Calculated properties

Mn3Fe2Al3 (#193) | a learned potential, on a structure that the potential relaxed and DFT didn't | V_MLIP (MLIP-relaxed geometry, not DFT-relaxed): 13.60 Å3/atom | MLFF formation energy E_form of the MLFF-optimised structure without DFT re-optimisation: -0.162 eV/atom | machine-learned force field energy above the hull of competing phases (MLFF-optimised geometry, not optimised by DFT): 52 meV per atom
BiSc3Te6 (Pm) | a learned potential, on a structure that the potential relaxed and DFT didn't | V_MLIP (MLIP-relaxed geometry, not DFT-relaxed): 31.16 Å3/atom | MLFF formation energy E_form of the MLFF-optimised structure without DFT re-optimisation: -1.091 eV/atom | machine-learned force field energy above the hull of competing phases (MLFF-optimised geometry, not optimised by DFT): 15 meV per atom
BiNbO4 (bismuth orthoniobate) (#146) | a learned potential, on a structure that the potential relaxed and DFT didn't | V_MLIP (MLIP-relaxed geometry, not DFT-relaxed): 19.67 Å3/atom | MLFF formation energy E_form of the MLFF-optimised structure without DFT re-optimisation: -2.011 eV/atom | machine-learned force field energy above the hull of competing phases (MLFF-optimised geometry, not optimised by DFT): 229 meV per atom [experimental value: BiNbO4 (P-1): volume 13.55 Å³/atom (diffraction)]
Ti3CrFe6Si2 (#156) | a learned potential, on a structure that the potential relaxed and DFT didn't | V_MLIP (MLIP-relaxed geometry, not DFT-relaxed): 12.58 Å3/atom | MLFF formation energy E_form of the MLFF-optimised structure without DFT re-optimisation: -0.342 eV/atom | machine-learned force field energy above the hull of competing phases (MLFF-optimised geometry, not optimised by DFT): 96 meV per atom
AlB3C3 (#62) | a learned potential, on a structure that the potential relaxed and DFT didn't | V_MLIP (MLIP-relaxed geometry, not DFT-relaxed): 8.83 Å3/atom | MLFF formation energy E_form of the MLFF-optimised structure without DFT re-optimisation: -0.096 eV/atom | machine-learned force field energy above the hull of competing phases (MLFF-optimised geometry, not optimised by DFT): 53 meV per atom
Ti2MoSn (#216) | a learned potential, on a structure that the potential relaxed and DFT didn't | V_MLIP (MLIP-relaxed geometry, not DFT-relaxed): 17.07 Å3/atom | MLFF formation energy E_form of the MLFF-optimised structure without DFT re-optimisation: -0.135 eV/atom | machine-learned force field energy above the hull of competing phases (MLFF-optimised geometry, not optimised by DFT): 226 meV per atom
MnIrB (#62) | a learned potential, on a structure that the potential relaxed and DFT didn't | V_MLIP (MLIP-relaxed geometry, not DFT-relaxed): 11.45 Å3/atom | MLFF formation energy E_form of the MLFF-optimised structure without DFT re-optimisation: -0.312 eV/atom | machine-learned force field energy above the hull of competing phases (MLFF-optimised geometry, not optimised by DFT): 38 meV per atom
FeScSe3 (#70) | a learned potential, on a structure that the potential relaxed and DFT didn't | V_MLIP (MLIP-relaxed geometry, not DFT-relaxed): 24.46 Å3/atom | MLFF formation energy E_form of the MLFF-optimised structure without DFT re-optimisation: -0.985 eV/atom | machine-learned force field energy above the hull of competing phases (MLFF-optimised geometry, not optimised by DFT): 182 meV per atom
CaPtO2 (#63) | a learned potential, on a structure that the potential relaxed and DFT didn't | V_MLIP (MLIP-relaxed geometry, not DFT-relaxed): 14.50 Å3/atom | MLFF formation energy E_form of the MLFF-optimised structure without DFT re-optimisation: -1.819 eV/atom | machine-learned force field energy above the hull of competing phases (MLFF-optimised geometry, not optimised by DFT): 152 meV per atom
Y2TaS5 (#62) | a learned potential, on a structure that the potential relaxed and DFT didn't | V_MLIP (MLIP-relaxed geometry, not DFT-relaxed): 23.86 Å3/atom | MLFF formation energy E_form of the MLFF-optimised structure without DFT re-optimisation: -1.710 eV/atom | machine-learned force field energy above the hull of competing phases (MLFF-optimised geometry, not optimised by DFT): 258 meV per atom
MgB2C6 (Pmna) | a learned potential, on a structure that the potential relaxed and DFT didn't | V_MLIP (MLIP-relaxed geometry, not DFT-relaxed): 9.71 Å3/atom | MLFF formation energy E_form of the MLFF-optimised structure without DFT re-optimisation: -0.039 eV/atom | machine-learned force field energy above the hull of competing phases (MLFF-optimised geometry, not optimised by DFT): 94 meV per atom
CuMnSbO4 (#74) | a learned potential, on a structure that the potential relaxed and DFT didn't | V_MLIP (MLIP-relaxed geometry, not DFT-relaxed): 12.30 Å3/atom | MLFF formation energy E_form of the MLFF-optimised structure without DFT re-optimisation: -1.480 eV/atom | machine-learned force field energy above the hull of competing phases (MLFF-optimised geometry, not optimised by DFT): 121 meV per atom
In2SiTe5 (#2) | a learned potential, on a structure that the potential relaxed and DFT didn't | V_MLIP (MLIP-relaxed geometry, not DFT-relaxed): 32.39 Å3/atom | MLFF formation energy E_form of the MLFF-optimised structure without DFT re-optimisation: -0.262 eV/atom | machine-learned force field energy above the hull of competing phases (MLFF-optimised geometry, not optimised by DFT): 46 meV per atom
Lu2TeO6 (lutetium tellurate) (#19) | a learned potential, on a structure that the potential relaxed and DFT didn't | V_MLIP (MLIP-relaxed geometry, not DFT-relaxed): 12.96 Å3/atom | MLFF formation energy E_form of the MLFF-optimised structure without DFT re-optimisation: -2.865 eV/atom | machine-learned force field energy above the hull of competing phases (MLFF-optimised geometry, not optimised by DFT): 12 meV per atom
HfAs (#109) | a learned potential, on a structure that the potential relaxed and DFT didn't | V_MLIP (MLIP-relaxed geometry, not DFT-relaxed): 19.65 Å3/atom | MLFF formation energy E_form of the MLFF-optimised structure without DFT re-optimisation: -1.067 eV/atom | machine-learned force field energy above the hull of competing phases (MLFF-optimised geometry, not optimised by DFT): 117 meV per atom
KMnS2 (I-42d) | a learned potential, on a structure that the potential relaxed and DFT didn't | V_MLIP (MLIP-relaxed geometry, not DFT-relaxed): 23.71 Å3/atom | MLFF formation energy E_form of the MLFF-optimised structure without DFT re-optimisation: -1.019 eV/atom | machine-learned force field energy above the hull of competing phases (MLFF-optimised geometry, not optimised by DFT): 125 meV per atom
BaMgO2 (#152) | a learned potential, on a structure that the potential relaxed and DFT didn't | V_MLIP (MLIP-relaxed geometry, not DFT-relaxed): 16.75 Å3/atom | MLFF formation energy E_form of the MLFF-optimised structure without DFT re-optimisation: -2.929 eV/atom | machine-learned force field energy above the hull of competing phases (MLFF-optimised geometry, not optimised by DFT): 69 meV per atom
SnS3 (#62) | a learned potential, on a structure that the potential relaxed and DFT didn't | V_MLIP (MLIP-relaxed geometry, not DFT-relaxed): 23.59 Å3/atom | MLFF formation energy E_form of the MLFF-optimised structure without DFT re-optimisation: -0.310 eV/atom | machine-learned force field energy above the hull of competing phases (MLFF-optimised geometry, not optimised by DFT): 80 meV per atom
Zr3TaTc4C4 (Pma2) | a learned potential, on a structure that the potential relaxed and DFT didn't | V_MLIP (MLIP-relaxed geometry, not DFT-relaxed): 13.07 Å3/atom | MLFF formation energy E_form of the MLFF-optimised structure without DFT re-optimisation: -0.577 eV/atom | machine-learned force field energy above the hull of competing phases (MLFF-optimised geometry, not optimised by DFT): 88 meV per atom
Ni2P2O7 (dinickel diphosphate) (#9) | a learned potential, on a structure that the potential relaxed and DFT didn't | V_MLIP (MLIP-relaxed geometry, not DFT-relaxed): 10.51 Å3/atom | MLFF formation energy E_form of the MLFF-optimised structure without DFT re-optimisation: -2.122 eV/atom | machine-learned force field energy above the hull of competing phases (MLFF-optimised geometry, not optimised by DFT): 25 meV per atom [experimental value: Ni2P2O7 (P21/c): volume 10.68 Å³/atom (diffraction)]
BaC2 (barium dicarbide) (#63) | a learned potential, on a structure that the potential relaxed and DFT didn't | V_MLIP (MLIP-relaxed geometry, not DFT-relaxed): 21.21 Å3/atom | MLFF formation energy E_form of the MLFF-optimised structure without DFT re-optimisation: -0.033 eV/atom | machine-learned force field energy above the hull of competing phases (MLFF-optimised geometry, not optimised by DFT): 120 meV per atom [experimental value: BaC2 (I4/mmm): formation enthalpy -17.7 kcal/mol (298 K)]
LaRh2Al4Si2 (#123) | a learned potential, on a structure that the potential relaxed and DFT didn't | V_MLIP (MLIP-relaxed geometry, not DFT-relaxed): 16.41 Å3/atom | MLFF formation energy E_form of the MLFF-optimised structure without DFT re-optimisation: -0.755 eV/atom | machine-learned force field energy above the hull of competing phases (MLFF-optimised geometry, not optimised by DFT): 53 meV per atom
Ca2C (#225) | a learned potential, on a structure that the potential relaxed and DFT didn't | V_MLIP (MLIP-relaxed geometry, not DFT-relaxed): 20.61 Å3/atom | MLFF formation energy E_form of the MLFF-optimised structure without DFT re-optimisation: 0.261 eV/atom | machine-learned force field energy above the hull of competing phases (MLFF-optimised geometry, not optimised by DFT): 393 meV per atom
MnTi4N3 (#194) | a learned potential, on a structure that the potential relaxed and DFT didn't | V_MLIP (MLIP-relaxed geometry, not DFT-relaxed): 11.22 Å3/atom | MLFF formation energy E_form of the MLFF-optimised structure without DFT re-optimisation: -1.362 eV/atom | machine-learned force field energy above the hull of competing phases (MLFF-optimised geometry, not optimised by DFT): 78 meV per atom
ZnBr (#164) | a learned potential, on a structure that the potential relaxed and DFT didn't | V_MLIP (MLIP-relaxed geometry, not DFT-relaxed): 25.61 Å3/atom | MLFF formation energy E_form of the MLFF-optimised structure without DFT re-optimisation: -0.702 eV/atom | machine-learned force field energy above the hull of competing phases (MLFF-optimised geometry, not optimised by DFT): 122 meV per atom
NiSiP2 (#122) | a learned potential, on a structure that the potential relaxed and DFT didn't | V_MLIP (MLIP-relaxed geometry, not DFT-relaxed): 16.83 Å3/atom | MLFF formation energy E_form of the MLFF-optimised structure without DFT re-optimisation: -0.221 eV/atom | machine-learned force field energy above the hull of competing phases (MLFF-optimised geometry, not optimised by DFT): 140 meV per atom
ScMnAl2 (#63) | a learned potential, on a structure that the potential relaxed and DFT didn't | V_MLIP (MLIP-relaxed geometry, not DFT-relaxed): 17.20 Å3/atom | MLFF formation energy E_form of the MLFF-optimised structure without DFT re-optimisation: -0.317 eV/atom | machine-learned force field energy above the hull of competing phases (MLFF-optimised geometry, not optimised by DFT): 93 meV per atom
Be7Al2Sb2O14 (#156) | a learned potential, on a structure that the potential relaxed and DFT didn't | V_MLIP (MLIP-relaxed geometry, not DFT-relaxed): 9.08 Å3/atom | MLFF formation energy E_form of the MLFF-optimised structure without DFT re-optimisation: -2.762 eV/atom | machine-learned force field energy above the hull of competing phases (MLFF-optimised geometry, not optimised by DFT): 89 meV per atom
ScNi2Al2Si (#139) | a learned potential, on a structure that the potential relaxed and DFT didn't | V_MLIP (MLIP-relaxed geometry, not DFT-relaxed): 14.22 Å3/atom | MLFF formation energy E_form of the MLFF-optimised structure without DFT re-optimisation: -0.494 eV/atom | machine-learned force field energy above the hull of competing phases (MLFF-optimised geometry, not optimised by DFT): 242 meV per atom
In2Sn7S21 (Cm) | a learned potential, on a structure that the potential relaxed and DFT didn't | V_MLIP (MLIP-relaxed geometry, not DFT-relaxed): 27.34 Å3/atom | MLFF formation energy E_form of the MLFF-optimised structure without DFT re-optimisation: -0.418 eV/atom | machine-learned force field energy above the hull of competing phases (MLFF-optimised geometry, not optimised by DFT): 71 meV per atom
Sc2FeRh4AlB2 (P4/mbm) | a learned potential, on a structure that the potential relaxed and DFT didn't | V_MLIP (MLIP-relaxed geometry, not DFT-relaxed): 12.48 Å3/atom | MLFF formation energy E_form of the MLFF-optimised structure without DFT re-optimisation: -0.901 eV/atom | machine-learned force field energy above the hull of competing phases (MLFF-optimised geometry, not optimised by DFT): -3 meV per atom
Re7Tc2Ge (#187) | a learned potential, on a structure that the potential relaxed and DFT didn't | V_MLIP (MLIP-relaxed geometry, not DFT-relaxed): 14.51 Å3/atom | MLFF formation energy E_form of the MLFF-optimised structure without DFT re-optimisation: -0.006 eV/atom | machine-learned force field energy above the hull of competing phases (MLFF-optimised geometry, not optimised by DFT): 43 meV per atom